Calculated properties

C6H8N10O10 in P-1, +1.6% biaxial strain in the (010) plane, other dimensions held by HSE06+D3 => computed direct gap Eg,dir 3.671 eV, E(ε) − E(0) 0.203 meV/atom, direction-averaged in-plane stress σip (positive for tension) 0.921 GPa
AuRhS2 in P2/c, on the lattice of AuCoS2 by GGA-PBEsol => mean NN distance 2.252 Å, average of the 6 shortest interatomic distances from the Rh site 2.282 Å
Mg2OS in I-42d by PET-MAD-S 1.6 (machine-learned potential) => cell volume per atom 16.3 Å³ per atom
Ni7Ge in P-6m2 by GGA-PBEsol => magnetization M 0.30 μ_B/atom
Ag3In2 in P-3m1 by TM => formation energy from the elements 0.00 eV/atom
C7H10O5 in P2_1, at 1.5 GPa by DD-r2SCANH => computed direct gap Eg,dir 8.961 eV
Mg4CdSnS6 in P2/m by PET-OMat-S (machine-learned potential) => cell volume per atom 19.6 Å³ per atom
Li2AgAsI6 in R-3 by GGA-PBEsol => directionally averaged hole effective mass (harmonic mean) 0.508 mₑ, Voigt–Reuss–Hill shear modulus 10.56 GPa, Hill Young's modulus EH 27.28 GPa, elastic constant C11 38.63 GPa, elastic constant C12 13.77 GPa
C2H4N2O2 in P21/c by vdW-DF-cx (remark: doubtful: it includes the strain energy of another functional's geometry) => formation energy from the elements -0.48 eV/atom [measured: formation enthalpy = -331 kJ/mol, or -0.3431 eV/atom (from enthalpy of combustion)]
Ti6O in P-31m, +2% uniaxial strain along [0001] by r2SCAN+rVV10 => density of electronic states g(E) within roughly 0.2 eV on either side of the Fermi level 0.727 states/eV per atom
InGa2BP4 in R3m by MS1 => cell volume per atom 19.5 Å³ per atom
Rh3Pt4 in Immm, +2.4% uniaxial strain along [001] by PET-MAD-S 1.6 (machine-learned potential) => cell volume per atom 14.8 Å³ per atom